Simulation summary

## monoclinic Mn2Be3B2 in C2/m, monoclinic
PBEsol+DMFT at 600 K with a fixed double counting, paramagnetic results
computed paramagnetic-phase band gap from dynamical mean-field theory: 0.0 eV
DMFT quasiparticle mass enhancement m*/m_b: 2.28
DMFT Sommerfeld coefficient C_el/T per formula unit: 28.2 mJ/(mol K²)
largest single-axis instantaneous local moment from dynamical mean-field theory: 2.03 μB
DMFT local moment m_loc on long timescales: 0.82 μB

## trigonal LaAgZnAs2 in P3m1, trigonal
DFT (r2SCAN) results
V/N: 22.8 Å³ per atom

## orthorhombic Th3PS2 in Immm, orthorhombic
DFT (r2SCAN) results
G-modulus: 46 GPa
E-modulus: 122 GPa

## tetragonal W2Al in I4/mmm, tetragonal, (105) facet
DFT (r2SCAN) results
E_vac − E_F: 4.36 eV

## tetragonal V5Ge3 in I4/mcm, tetragonal
DFT (r2SCAN) results
highest magnetic moment on any atom: 1.06 μB
spontaneous magnetization: 0.00 T
abs((N_↑ − N_↓)/(N_↑ + N_↓)) at E_F: 0.00 %
energetic preference for ferromagnetism over the lowest-lying alternative ordering: -21 meV per magnetic atom

## tetragonal AgGaAl4S8 in P-42m, tetragonal
DFT (r2SCAN) results
V/N: 21.7 Å³ per atom

## cubic TaPt3 in Pm-3m, cubic, nonmagnetic calculation
DFT (r2SCAN) results
formation energy from the elements: -0.57 eV atom⁻¹

## hexagonal Rh3Sn in P6_3/mmc, hexagonal
DFT (r2SCAN) results
ρ_calc: 11.74 g/cm³
E_hull (compound itself excluded from the hull): 21 meV/atom
cohesive energy per atom: 5.16 eV atom⁻¹
electronic DOS g(E_F): 0.79 per eV per atom

## trigonal RbAg2FeV2O8 in P-3, trigonal
r2SCAN+U results
highest magnetic moment on any atom: 4.03 μB
spontaneous magnetization: 0.00 T
energetic preference for ferromagnetism over the lowest-lying alternative ordering: -1 meV per magnetic atom
experiment: ordered moment = 3.3 μB (for Fe, 1.5 K, neutron powder diffraction)

## rhombohedral Bi3Cu2Sb3O14 in R-3m, rhombohedral
DFT (r2SCAN) results
formation energy from the elements: -1.32 eV atom⁻¹

## LiNb2O5 in Cmcm
DFT (r2SCAN) results
G-modulus: 50 GPa
E-modulus: 134 GPa

## colquiriite-type LiCaCrF6
hybrid DFT (HSE06) results
formation energy from the elements: -3.44 eV atom⁻¹

## SrPd3P2 in C2/m, (31-2) surface
DFT (r2SCAN) results
surface energy γ: 0.94 J/m^2

## trigonal Sr2Bi2S5 in P-3m1, trigonal
rev-vdW-DF2 results
V/N: 26.6 Å³ per atom

## orthorhombic ErFeIr in Imma, orthorhombic
DFT (r2SCAN) results
formation energy from the elements: -0.67 eV atom⁻¹

## HfMoSb4 in Cm
r2SCAN+rVV10 results
ρ_calc: 9.22 g/cm³
E_hull (compound itself excluded from the hull): -5 meV/atom
cohesive energy per atom: 4.23 eV atom⁻¹
electronic DOS g(E_F): 0.08 per eV per atom

## tetragonal Cs3Ca2I2Br5 in I4/mmm, tetragonal
DFT (r2SCAN) results
G-modulus: 8 GPa
E-modulus: 20 GPa

## orthorhombic Mg3WN4 in Pmn2_1, orthorhombic
G₀W₀@r2SCAN results
computed minimum direct gap minus fundamental gap from G0W0, excluding exciton binding: 0.22 eV

## hexagonal NpPuB4 in P6/mmm, hexagonal
DFT (r2SCAN) results
magnetic moment per atom: 0.80 μB per atom

## MgPt7 in Fm-3m, (110) surface
DFT (r2SCAN) results
E_vac − E_F: 5.03 eV

## NiAs-type CrSb
DFT (r2SCAN) results
G-modulus: 49 GPa
E-modulus: 121 GPa

## hexagonal RbNi2In9 in P6/mmm, hexagonal
DFT (r2SCAN) results
ρ_calc: 7.07 g/cm³
E_hull (compound itself excluded from the hull): 5 meV/atom
cohesive energy per atom: 2.83 eV atom⁻¹
electronic DOS g(E_F): 0.28 per eV per atom

## perovskite LaLuO3
DFT (r2SCAN) results
ρ_calc: 8.21 g/cm³
E_hull (compound itself excluded from the hull): -12 meV/atom
cohesive energy per atom: 7.14 eV atom⁻¹

## ZrSe3 in P21/m, carriers: electrons
HSE06 with spin-orbit coupling where it matters, at 300 K results
electron density-of-states effective mass (HSE06): 1.43 m₀